Simulation summary

Ga4PBi2Sb (I-42m), P = 1 GPa by PBE+D3 => volume 27.8 Å³ per atom
rock-salt LiF by PET-MAD-S 1.6 (machine-learned potential) => volume 8.0 Å³ per atom [observed: volume 8.17 Å³/atom (diffraction)]
Cs2NaFeF6 (Fm-3m) by SevenNet-l3i5 (machine-learned potential) => volume 17.4 Å³ per atom [observed: volume 16.68 Å³/atom (diffraction)]
PdAuAg2 intermetallic (Pmm2), -3% equibiaxial strain in (001) by DFT-PBEsol => volume 15.7 Å³ per atom
PbCaTi2O6 (lead calcium titanium oxide) (P4/mmm), P = 1.5 GPa by DFT-PBE => volume 12.0 Å³ per atom
defect chalcopyrite CdGa2Se4, -1% equibiaxial strain in (110) by SevenNet-l3i5+D3(BJ) (machine-learned potential) => volume 25.3 Å³ per atom [observed: unstrained CdGa2Se4 (I-4): volume 25.28 Å³/atom (diffraction)]
Ga3AlSb4 (gallium aluminum antimonide) (Cm), Cm configuration, 46% heteroatomic pairs by PET-OMat-S (machine-learned potential) => volume 30.1 Å³ per atom
PdNi intermetallic (P-6m2), +0.75% equibiaxial strain in (10-10) by DFT-PBEsol => volume 12.9 Å³ per atom